Calculated properties

In experiments on unstrained AgCl (Fm-3m), the highest zone-centre phonon is 119 cm⁻¹ (25 K, far-infrared reflection). r²SCAN predicts that rock-salt AgCl (-1.6% uniaxial strain along [111]) (remark: without LO-TO splitting) has a top zone-centre optical mode of 118 cm^-1.